Calculated properties

r2SCAN meta-GGA gives CuBi2MnO6 [C2/m] (remark: not the ground state) a cell length a of 9.896 Å, a b of 5.284 Å, a density ρ of 8.666 g/cm3, a mean nearest-neighbor separation of 1.981 Å and a cell angle beta (conventional cell) of 114.3 degrees.
r2SCAN meta-GGA predicts that lanthanum iridium hydride (LaIrH6) [R-3m, rhombohedral] (under biaxial strain of +1.2% in the (11-20) plane) has a cell length a of 4.709 Å, a unit-cell edge length c of 12.06 Å, a density ρ of 7.320 g/cm3, a mean nearest-neighbor separation of 1.770 Å, a shortest H nearest-neighbour distance of 1.655 Å and a distance from hydrogen to the furthest atom in its first coordination sphere of 1.655 Å.
HSE06 hybrid DFT predicts that Be2Zn3Se4Te [R3m] (-2% biaxial strain in the (11-20) plane) has a cell length a of 3.901 Å, a unit-cell edge length c of 47.50 Å, a density ρ of 5.148 g/cm3, a mean nearest-neighbor separation of 2.348 Å, a shortest Be nearest-neighbour distance of 2.191 Å and a distance from beryllium to the furthest atom in its first coordination sphere of 2.419 Å.
r²SCAN+D3(BJ) gives LuSbI6 [C2, monoclinic] (under biaxial strain of +2% in the (001) plane) a cell length a of 7.602 Å, a b of 13.16 Å, a unit-cell edge length c of 7.349 Å, a density ρ of 5.082 g/cm3, a mean nearest-neighbor separation of 2.989 Å and a shortest Lu nearest-neighbour distance of 2.981 Å.
HSE06 hybrid DFT predicts that GaAl2InBAs5 [Cm, monoclinic] (under biaxial strain of +2% in the (001) plane) has a cell length a of 21.07 Å, a b of 3.998 Å, a unit-cell edge length c of 5.499 Å, a density ρ of 4.648 g/cm3, a mean nearest-neighbor separation of 2.346 Å and a shortest Al nearest-neighbour distance of 2.438 Å.
r2SCAN meta-GGA gives Ga2SSe2 [Imm2] a cell length a of 3.836 Å, a b of 11.40 Å, a unit-cell edge length c of 5.562 Å, a density ρ of 4.500 g/cm3 and a mean nearest-neighbor separation of 2.304 Å.
r2SCAN meta-GGA predicts that the Nb-V-Pt compound Nb6VPt [Pm-3, cubic] has a cell length a of 5.168 Å, a density ρ of 9.665 g/cm3 and a mean nearest-neighbor separation of 2.645 Å.
r2SCAN meta-GGA predicts that lead tin zinc sulfide (PbSn2ZnS4) [Cm, monoclinic] (under biaxial strain of -1.5% in the (100) plane) has a cell length a of 15.78 Å, a b of 3.911 Å, a unit-cell edge length c of 6.794 Å, a density ρ of 5.232 g/cm3, a mean nearest-neighbor separation of 2.479 Å and a shortest Pb nearest-neighbour distance of 2.715 Å.
r2SCAN meta-GGA gives Sc2S2Se [Immm] a cell length a of 3.763 Å, a b of 5.112 Å, a unit-cell edge length c of 11.86 Å, a density ρ of 3.392 g/cm3 and a mean nearest-neighbor separation of 2.590 Å.
r2SCAN meta-GGA predicts that SnCdAg2S2Se2 [C2, monoclinic] has a cell length a of 13.50 Å, a b of 5.852 Å, a unit-cell edge length c of 5.874 Å, a density ρ of 5.301 g/cm3, a mean nearest-neighbor separation of 2.503 Å and a cell angle beta (conventional cell) of 115.4 degrees.
r2SCAN meta-GGA gives aluminium diboride [P6/mmm, hexagonal] a cell length a of 2.994 Å, a unit-cell edge length c of 3.261 Å, a density ρ of 3.187 g/cm3, a mean nearest-neighbor separation of 1.945 Å, a shortest B nearest-neighbour distance of 1.729 Å and a distance from boron to the furthest atom in its first coordination sphere of 1.729 Å. In the lab, it shows a = 3.006, c = 3.247 Å (AlB2 type) and a density of 3.15 g/cm³ (X-ray).
r2SCAN meta-GGA predicts that SrSnO3 [Cmcm] has a cell length a of 3.187 Å, a b of 10.78 Å, a unit-cell edge length c of 7.706 Å, a density ρ of 6.381 g/cm3, a mean nearest-neighbor separation of 2.169 Å and a mean Sr–neighbor distance (8 nearest neighbors) of 2.598 Å. Experimentally, SrSnO3 (perovskite, Pnma) has a density of 6.434 g/cm³ (from unit-cell volume).
r2SCAN meta-GGA gives the La-Ru-Sn compound LaRuSn [P4/nmm, tetragonal] a cell length a of 4.609 Å, a unit-cell edge length c of 7.153 Å, a density ρ of 7.841 g/cm3 and a mean nearest-neighbor separation of 2.844 Å.
DFT (PBEsol) predicts that mercury tin sulfide (HgSnS) [P3m1, trigonal] has a cell length a of 4.008 Å, a unit-cell edge length c of 5.306 Å, a density ρ of 7.906 g/cm3, a mean nearest-neighbor separation of 2.807 Å and a mean Sn–neighbor distance (6 nearest neighbors) of 2.888 Å.
r2SCAN meta-GGA predicts that SnZn2SiN4 [I-4, tetragonal] (under biaxial strain of +1% in the (001) plane) has a cell length a of 4.635 Å, a unit-cell edge length c of 8.832 Å, a density ρ of 5.839 g/cm3, a mean nearest-neighbor separation of 1.871 Å, a shortest Si nearest-neighbour distance of 1.759 Å and a distance from silicon to the furthest atom in its first coordination sphere of 1.759 Å.
r2SCAN meta-GGA predicts that Pb3O4 [Pbam] has a cell length a of 6.953 Å, a b of 9.947 Å, a unit-cell edge length c of 3.449 Å, a density ρ of 9.544 g/cm3, a mean nearest-neighbor separation of 2.227 Å and a shortest O nearest-neighbour distance of 2.162 Å. Experiment gives Pb3O4 (minium, P42/mbc) a density of 8.926 g/cm³ (298 K, X-ray density).
r2SCAN meta-GGA predicts that In2Ga4AsP3Sb2 [C2] has a cell length a of 5.839 Å, a b of 17.70 Å, a unit-cell edge length c of 5.839 Å, a density ρ of 5.062 g/cm3, a mean nearest-neighbor separation of 2.477 Å and a cell angle beta (conventional cell) of 90.43 degrees.
r2SCAN meta-GGA gives zircon-type hafnium orthosilicate (under 10 GPa pressure) a cell length a of 6.464 Å, a unit-cell edge length c of 5.909 Å, a density ρ of 7.279 g/cm3, a mean nearest-neighbor separation of 1.685 Å, a shortest O nearest-neighbour distance of 1.608 Å and a distance from oxygen to the furthest atom in its first coordination sphere of 1.608 Å. Experimentally, HfSiO4 (hafnon (zircon type), I41/amd) at ambient pressure has a = 6.572, c = 5.963 Å (synthetic). Experimentally, HfSiO4 (tetragonal, I41/amd) at ambient pressure has a density of 7 g/cm³ (298 K).
r2SCAN meta-GGA predicts that the Pd-Au-Al compound Pd2Au2Al [I4/mmm, tetragonal] has a cell length a of 2.930 Å, a unit-cell edge length c of 18.18 Å, a density ρ of 13.49 g/cm3 and a mean nearest-neighbor separation of 2.694 Å.
r2SCAN meta-GGA predicts that rubidium potassium gold antimonide (RbK4AuSb2) [R-3m, rhombohedral] has a cell length a of 5.970 Å, a unit-cell edge length c of 29.08 Å, a density ρ of 3.787 g/cm3 and a mean nearest-neighbor separation of 3.237 Å.
r2SCAN meta-GGA predicts that MoTaCN [Imm2, orthorhombic] has a cell length a of 2.875 Å, a b of 2.889 Å, a unit-cell edge length c of 10.20 Å, a density ρ of 11.87 g/cm3 and a mean nearest-neighbor separation of 2.201 Å.
r2SCAN meta-GGA gives Rb2TeF4Br2 [I4/mmm, tetragonal] a cell length a of 7.326 Å, a unit-cell edge length c of 9.289 Å, a density ρ of 3.560 g/cm3, a mean nearest-neighbor separation of 2.387 Å and a mean Rb–neighbor distance (4 nearest neighbors) of 2.820 Å.
r2SCAN meta-GGA predicts that HfMoCo4 [F-43m] has a cell length a of 6.678 Å, a density ρ of 11.38 g/cm3 and a mean nearest-neighbor separation of 2.496 Å.
r2SCAN meta-GGA gives Ga2STe2 [Imm2, orthorhombic] a cell length a of 4.137 Å, a b of 12.02 Å, a unit-cell edge length c of 5.871 Å, a density ρ of 4.856 g/cm3 and a mean nearest-neighbor separation of 2.395 Å.
HSE06 hybrid DFT predicts that Cd5STe4 [I-4, tetragonal] has a cell length a of 10.15 Å, a unit-cell edge length c of 6.425 Å, a density ρ of 5.540 g/cm3, a mean nearest-neighbor separation of 2.702 Å and a mean Te–neighbor distance (4 nearest neighbors) of 2.837 Å.
r2SCAN meta-GGA gives WC-type hafnium monosulfide [P-6m2, hexagonal] (under biaxial strain of +1.2% in the (11-20) plane) a cell length a of 3.416 Å, a unit-cell edge length c of 3.476 Å, a density ρ of 10.06 g/cm3, a mean nearest-neighbor separation of 2.617 Å, a shortest Hf nearest-neighbour distance of 2.617 Å and a distance from hafnium to the furthest atom in its first coordination sphere of 2.630 Å. As measured, unstrained HfS (hexagonal, P-6m2) has a = 3.375, c = 3.435 Å.
r2SCAN meta-GGA predicts that NiAs-type niobium(II) sulfide [P63/mmc, hexagonal] has a cell length a of 3.298 Å, a unit-cell edge length c of 6.628 Å, a density ρ of 6.647 g/cm3, a mean nearest-neighbor separation of 2.524 Å, a shortest S nearest-neighbour distance of 2.524 Å and a distance from sulfur to the furthest atom in its first coordination sphere of 2.524 Å. When NbS (P63/mmc) is measured, a = 3.32, c = 6.46 Å (NiAs type, 298 K).
r2SCAN meta-GGA gives beryllium zinc oxide (BeZnO2) [I-42d, tetragonal] a cell length a of 4.264 Å, a unit-cell edge length c of 7.932 Å, a density ρ of 4.901 g/cm3 and a mean nearest-neighbor separation of 1.739 Å.
r2SCAN meta-GGA gives AlB3P4 [Cm, monoclinic] (under biaxial strain of -0.8% in the (010) plane) a cell length a of 11.13 Å, a b of 3.356 Å, a unit-cell edge length c of 5.873 Å, a density ρ of 2.813 g/cm3, a mean nearest-neighbor separation of 2.002 Å and a shortest P nearest-neighbour distance of 1.929 Å.
r2SCAN meta-GGA predicts that titanium nickel germanide (TiNiGe) [Pnma, orthorhombic] (under biaxial strain of +0.75% in the (001) plane) has a cell length a of 6.275 Å, a b of 3.752 Å, a unit-cell edge length c of 7.052 Å, a density ρ of 7.168 g/cm3, a mean nearest-neighbor separation of 2.444 Å and a shortest Ti nearest-neighbour distance of 2.617 Å. Experimentally, TiNiGe (Pnma) has a = 6.244, b = 3.747, c = 7.147 Å (powder, experimental cell quoted from ICSD 53862, on the paper's own axes). Experimentally, unstrained TiNiGe (NiTiSi type, Pnma) has a density of 7.11 g/cm³ (293 K, X-ray density, X-ray diffraction).
HSE06 hybrid DFT gives Zn5HgS4Te2 [R3, rhombohedral] a cell length a of 7.024 Å, a unit-cell edge length c of 20.00 Å, a density ρ of 5.310 g/cm3 and a mean nearest-neighbor separation of 2.417 Å.
r2SCAN meta-GGA gives BaSrSe2O6 [R-3] (+1% uniaxial strain along [1-100]) a cell length a of 5.903 Å, a unit-cell edge length c of 17.99 Å, a density ρ of 4.420 g/cm3, a mean nearest-neighbor separation of 1.895 Å, a shortest Ba nearest-neighbour distance of 2.798 Å and a distance from barium to the furthest atom in its first coordination sphere of 2.808 Å.